DFT results

r2SCAN+rVV10 gives BrCl3Pb (space group P2_1/m, #11) (remark: without LO-TO splitting) a top zone-centre optical mode of 316 cm⁻¹.
DFT-PBEsol gives ClNbO4 (space group P2_1, #4) (remark: without LO-TO splitting) a top zone-centre optical mode of 913 cm⁻¹.
HSE06+D3 gives IPTe (space group R3m, #160) (remark: without LO-TO splitting) a top zone-centre optical mode of 340 cm⁻¹.
HSE06+D3 gives GeTe (space group P63mc) (remark: without LO-TO splitting) a top zone-centre optical mode of 238 cm⁻¹. When GeTe (rhombohedral ferroelectric, R3m) is measured, the highest zone-centre phonon is 127 cm⁻¹ (Raman scattering).
DFT-r2SCAN predicts that C4N4PtZn (space group Cccm, #66) (remark: without LO-TO splitting) has a top zone-centre optical mode of 2281 cm⁻¹.
DFT-r2SCAN gives cesium yttrium copper bromide (Cs2YCuBr6) (space group Fm-3m, #225) (remark: without LO-TO splitting) a top zone-centre optical mode of 188 cm⁻¹.
DFT-r2SCAN predicts that calcium titanium antimonide (Ca5Ti2Sb6) (space group Pbam, #55) (remark: without LO-TO splitting) has a top zone-centre optical mode of 287 cm⁻¹.
r2SCAN+rVV10 predicts that K3O8V (space group I-42m, #121) (remark: without LO-TO splitting) has a top zone-centre optical mode of 966 cm⁻¹. As measured, it has a highest zone-centre phonon of 888 cm⁻¹ (powder, room-temperature Raman).
DFT-PBEsol gives Be2Al2S5 (space group C2) (remark: without LO-TO splitting) a top zone-centre optical mode of 590 cm⁻¹.
r2SCAN+rVV10 gives sodium rhodium fluoride (Na3RhF6) (space group Fm-3m, #225) (remark: without LO-TO splitting) a top zone-centre optical mode of 612 cm⁻¹.
DFT-r2SCAN predicts that lead scandium fluoride (Pb2ScF7) (space group Immm, #71) (remark: without LO-TO splitting) has a top zone-centre optical mode of 459 cm⁻¹.
r2SCAN+rVV10 predicts that cesium sodium bismuth bromide (Cs2NaBiBr6) (space group I4/m, #87) (remark: without LO-TO splitting) has a top zone-centre optical mode of 176 cm⁻¹.
DFT-r2SCAN predicts that lithium bismuth sulfide (LiBiS2) (space group Fd-3m, #227) (remark: without LO-TO splitting) has a top zone-centre optical mode of 261 cm⁻¹.
r2SCAN+rVV10 predicts that Au3TaTe4 (space group P-43m) (remark: without LO-TO splitting) has a top zone-centre optical mode of 190 cm⁻¹.
DFT-r2SCAN predicts that scandium aluminum oxide (ScAl3O6) (space group P1, #1) (remark: without LO-TO splitting) has a top zone-centre optical mode of 905 cm⁻¹.
r2SCAN+rVV10 predicts that BiSI (space group Pnma) (remark: without LO-TO splitting) has a top zone-centre optical mode of 283 cm⁻¹. Experimentally, BiSI (Pnma) has a highest zone-centre phonon of 284 cm⁻¹ (film, Raman).